Calculated properties

- tetragonal Na2La2Sn3O10 [I4/mmm]: DFT-LDA (remark: doubtful: it includes the strain energy of another functional's geometry) energy of formation -2.3 eV/atom
- hexagonal copper(II) selenide: PET-OMat-S (machine-learned potential) (remark: doubtful: it includes the strain energy of another functional's geometry) energy of formation -0.1 eV/atom; vs experiment: formation enthalpy = -39.5 kJ/mol, or -0.205 eV/atom (298 K)
- tsumoite (bismuth monotelluride): DFT-LDA (remark: doubtful: it includes the strain energy of another functional's geometry) energy of formation -0.2 eV/atom; vs experiment: formation enthalpy = -34 kJ/mol (298 K, EMF of concentration cells)
- orthorhombic NbHg [Pmma]: DFT (PBE) (remark: doubtful: it includes the strain energy of another functional's geometry) energy of formation 0.3 eV/atom
- hexagonal Sc2CO [P-6m2]: SevenNet-l3i5 (machine-learned potential) energy of formation -1.8 eV/atom
- Sb2Te2S, freestanding sheet: PET-MAD-S 1.6 (machine-learned potential) energy of formation -0.2 eV/atom
- orthorhombic CdBeSeTe [Pmm2]: DFT-LDA energy of formation -0.4 eV/atom
- cubic Ni2AlO4 [Fd-3m]: DFT (PBE) energy of formation -1.5 eV/atom
- trigonal TiWSe2 [P-3m1]: PET-OMat-S (machine-learned potential) energy of formation -0.3 eV/atom
- hexagonal CdSnSeTe [P-6m2]: r2SCAN+D3(BJ) energy of formation -0.2 eV/atom
- InB3N2As2 [Pmm2]: DFT-LDA energy of formation 0.3 eV/atom
- rhombohedral GeSn4 [R-3m]: DFT (PBEsol) energy of formation 0.0 eV/atom
- orthorhombic In3P2As [Pmm2]: PET-OMat-S+D3(BJ) (machine-learned potential) energy of formation -0.2 eV/atom
- cubic Cs3LuBr6 [Fm-3m]: SevenNet-l3i5 (machine-learned potential) energy of formation -1.9 eV/atom
- tetragonal GeYSbS4 [I-4m2]: DFT (PBE) energy of formation -0.8 eV/atom
- monoclinic Mg18FeCo4Ni3 [Cm]: DFT (PBE) energy of formation 0.1 eV/atom
- orthorhombic BaCaTi2O6 [Pmm2]: DFT (PBEsol) (remark: doubtful: it includes the strain energy of another functional's geometry) energy of formation -3.2 eV/atom
- hexagonal VNbC2 [P-6m2]: DFT (PBE) energy of formation -0.5 eV/atom
- rhombohedral Ru4Ge3Si [R3]: PBE+rVV10L (remark: doubtful: it includes the strain energy of another functional's geometry) energy of formation -0.4 eV/atom
- cubic CoRu [Pm-3m]: MACE-MPA-0 (machine-learned potential) energy of formation 0.3 eV/atom
- trigonal TiSnSe [P3m1]: WC (remark: doubtful: it includes the strain energy of another functional's geometry) energy of formation -0.6 eV/atom
- orthorhombic HfZrSi2 [Pmm2]: PET-OMat-S (machine-learned potential) energy of formation -0.6 eV/atom
- HfTi2NiSi4 [Pm]: DFT (PBE) energy of formation -0.6 eV/atom
- rhombohedral Y3Sc4N7 [R-3m], ordered R-3m structure with 14% unlike-atom pairs: DFT (PBE) (remark: doubtful: it includes the strain energy of another functional's geometry) energy of formation -1.8 eV/atom
- rhombohedral Ga5NP2As2 [R3m]: PET-OMAD-S (machine-learned potential) energy of formation -0.2 eV/atom
- tetragonal Sr2ZrPbO6 [I4/m]: MACE-MPA-0 (machine-learned potential) energy of formation -2.6 eV/atom
- trigonal K14Mn2O9 [P-3]: PBE+U energy of formation -1.4 eV/atom
- orthorhombic bismuth metasilicate [Cmc21]: DFT (PBE) energy of formation -1.8 eV/atom
- orthorhombic CdMnZnSe3 [Imm2]: PET-OMat-S (machine-learned potential) (remark: not the ground state) energy of formation -0.6 eV/atom
- rhombohedral InAl3O6 [R3]: DFT (PBE) energy of formation -2.6 eV/atom
- SnSi7 [R3]: MACE-MPA-0 (machine-learned potential) energy of formation 0.2 eV/atom
- tetragonal YSc2N3 [P4/mmm]: PET-MAD-S 1.6 (machine-learned potential) energy of formation -2.1 eV/atom